With r2SCAN meta-GGA, we obtain for Sn3Pb2S2Se3 in Imm2, orthorhombic a theoretical density of 6.479 g cm⁻³, a mean nearest-neighbour (NN) spacing of 2.859 Å, a lattice constant a of 4.221 Å, a lattice constant b of 6.013 Å, a unit cell dimension c of 21.64 Å and an average distance between Pb and its 6 nearest neighbours of 3.040 Å. Calculations on Lu3GeS2 in P-3m1 (on the lattice of Sc3GeS2) with DFT (PBEsol) yield a density of states N(E) averaged over approximately EF ± 0.2 eV of 0.429 states/eV per atom, a polarization-averaged intraband plasma energy of 4.121 eV, an ab-plane unscreened plasma frequency of 4.343 eV, a c-axis unscreened plasma energy of 3.638 eV, an orientationally averaged ρλ figure of merit of 17.08 10⁻¹⁶ Ω m² and a basal-plane resistivity scaling figure of merit (ρ0λ) of 15.44 10⁻¹⁶ Ω m². Calculations on NaSrScF6 in P312, trigonal with PET-MAD-S 1.6 (machine-learned potential) yield an elastic stiffness constant C44 of 37.54 GPa, a Poisson's ratio (Voigt–Reuss–Hill average) of 0.315, a speed of sound (longitudinal, polycrystalline) of 5.151 km/s, a polycrystalline transverse sound velocity of 2.679 km/s and a Debye temperature ΘD from the average sound velocity of 358.4 K. With GLLB-SC, we obtain for B2NP in P-4m2, tetragonal (-1.2% biaxial strain in the (110) plane) a calculated smallest direct gap of 1.905 eV. Calculations on WMo3 in Immm, orthorhombic with PET-OMAD-S (machine-learned potential) yield an ω_max(Γ) of the simulation cell of 255.4 cm^-1. Calculations on CdZn3S4 in R3m, rhombohedral (at 6 GPa) with DFT (PBEsol) (remark: without LO-TO splitting) yield a highest phonon wavenumber at q = 0 (without LO–TO splitting) of 377 cm^-1. With LAK, we obtain for L10 MnPd in P4/mmm, tetragonal (-0.5% biaxial strain in the (001) plane) a calculated band-gap energy of 0.00 eV. Calculations on LaNi3Ag2 in Cmmm, orthorhombic (on the lattice of LaNi3Cu2) with HSE06 hybrid DFT yield a density of states N(E) averaged over approximately EF ± 0.2 eV of 0.335 states/eV per atom. With PET-OMat-S+D3(BJ) (machine-learned potential), we obtain for Zr2TiS3H3Br3 in Cm a heat of formation of -1.30 eV per atom. With DFT (PBEsol), we obtain for CdMgSSe in R3m a heat of formation of -0.96 eV per atom. With HSE06 hybrid DFT, we obtain for HfZnBi in I4/mmm, tetragonal (on the lattice of TiZnBi) (remark: without LO-TO splitting) a highest phonon wavenumber at q = 0 (without LO–TO splitting) of 203 cm^-1. Calculations on GaAl2As3 in P3m1, trigonal (-2% biaxial strain in the (10-10) plane) with DFT (PBEsol) yield a frequency of the lowest Γ-point optical mode (negative values denote imaginary frequencies) of 55.02 cm^-1, a κl,avg (300 K) of 36.93 W/(m K), a basal-plane (⊥ c) lattice thermal conductivity at T = 300 K of 39.85 W/(m K), a κL,c(300 K) of 31.09 W/(m K) and a lattice thermal conductivity (κxx + κyy + κzz)/3 at 300 K with one isotope per element of 37.22 W/(m K). With DFT (PBEsol), we obtain for Al3NPAs in Imm2, orthorhombic a frequency of the lowest Γ-point optical mode (negative values denote imaginary frequencies) of 96.56 cm^-1. With r2SCAN meta-GGA, we obtain for α-aluminum (-3.6% uniaxial strain along [111], other dimensions held) a basal-plane resistivity scaling figure of merit (ρ0λ) of 5.181 10⁻¹⁶ Ω m² and a c-axis resistivity–mean free path product of 5.786 10⁻¹⁶ Ω m². Calculations on Y2TeSe in P4mm, tetragonal with DFT (PBEsol) yield a basal-plane resistivity scaling figure of merit (ρ0λ) of 14.61 10⁻¹⁶ Ω m² and a c-axis resistivity–mean free path product of 28.35 10⁻¹⁶ Ω m². Calculations on AlBNP in Pmc21, orthorhombic (+3% biaxial strain in the (001) plane, other dimensions held) with r2SCAN meta-GGA yield an E(ε) − E(0) of 24.40 meV/atom and an avg. in-plane stress (+ = tension) of 10.56 GPa. Calculations on MnCoAl in P4/nmm, tetragonal with DFT (PBEsol) yield an elastic stiffness constant C13 of 166.2 GPa, an elastic stiffness constant C33 of 265.4 GPa, an elastic stiffness constant C44 of 174.8 GPa, a maximum atom-resolved spin moment of 1.396 μ_B, a Poisson's ratio (Voigt–Reuss–Hill average) of 0.253 and a speed of sound (longitudinal, polycrystalline) of 7.287 km/s. With HSE06+D3(BJ), we obtain for Sr3Bi2O4Te2 in R-3m, rhombohedral a calculated smallest direct gap of 2.128 eV, a hole conductivity effective mass (directional harmonic mean) of 0.246 m₀, a Hill shear modulus of 30.46 GPa, a VRH-averaged elastic modulus E of 78.87 GPa, an elastic stiffness constant C11 of 120.3 GPa and an elastic stiffness constant C12 of 61.70 GPa. Calculations on tin ditelluride (SnTe2) in Fdd2, orthorhombic with HSE06 hybrid DFT yield a calculated smallest direct gap of 1.613 eV. Calculations on WMoGe2Si2 in Amm2, orthorhombic with DFT-LDA yield a heat of formation of -0.30 eV per atom. With HISS, we obtain for cupric oxide (CuO) in F-43m, cubic (+2.4% uniaxial strain along [110], other dimensions held) (remark: doubtful: the cells may differ in a second way, such as a distortion that only some of them made, so their differences needn't come from the stated change; without LO-TO splitting) a highest phonon wavenumber at q = 0 (without LO–TO splitting) of 293 cm^-1. Measurements on unstrained CuO (monoclinic tenorite, C2/c) find a highest zone-centre phonon of 633.5 cm⁻¹ (powder, in situ Raman). Calculations on VCoSi in F-43m, cubic with EV93 yield a calculated band-gap energy of 0.63 eV. With optB88-vdW, we obtain for Zr3AgAu5Al3 in Imm2 a density of states N(E) averaged over approximately EF ± 0.4 eV of 0.373 states/eV per atom. With DD-PBE0, we obtain for Ba4AsCl5 in Immm, orthorhombic a calculated band-gap energy of 3.18 eV. Calculations on Pb2AlNbO6 in P4/mmm, tetragonal with r2SCAN meta-GGA yield a hole conductivity effective mass (directional harmonic mean) of 0.483 m₀. With r2SCAN meta-GGA, we obtain for TiNbMoZn in P4mm, tetragonal (-2% uniaxial strain along [001]) a density of states N(E) averaged over approximately EF ± 0.2 eV of 0.783 states/eV per atom, a ⟨vF⟩ of 2.998 10⁵ m/s, an E(ε) − E(0) of 3.294 meV/atom and a uniaxial stress (tension positive) of -3.553 GPa. With MACE-MPA-0 (machine-learned potential), we obtain for Ag4Pd4Ge in I4/mmm a Hill shear modulus of 30.97 GPa, a VRH-averaged elastic modulus E of 84.75 GPa, an elastic stiffness constant C11 of 196.3 GPa, an elastic stiffness constant C12 of 61.09 GPa, an elastic stiffness constant C13 of 83.27 GPa and an elastic stiffness constant C33 of 129.7 GPa. Calculations on Si2Sb2TeSe5 in P1, triclinic (at 1 GPa) with rVV10 yield a calculated smallest direct gap of 0.263 eV. Calculations on HfAuIn in F-43m, cubic (+2% biaxial strain in the (001) plane) with DFT-LDA yield a calculated smallest direct gap of 0.617 eV. With PBEsol0, we obtain for AsInO3 in Pna21, orthorhombic a calculated band-gap energy of 4.17 eV. With HSE06 hybrid DFT, we obtain for MgNi2Ga in P4/mmm, tetragonal (remark: without LO-TO splitting) a highest phonon wavenumber at q = 0 (without LO–TO splitting) of 341 cm^-1. Calculations on KB3S5 in P1 (+1.2% uniaxial strain along [010]) with r²SCAN+D3(BJ) yield a calculated smallest direct gap of 2.944 eV.